PbTiO3 (P4mm): theory against experiment

Lattice thermal conductivity at 300 K: calculated: Boltzmann equation in PET-OMat, on a structure that the potential relaxed and DFT didn't, by the Boltzmann equation in a learned potential 4.18 W/(m K) | measured: 2 W/(m K) (thermal conductivity, single crystal); 5.03 W/(m K) (thermal conductivity, 300 K)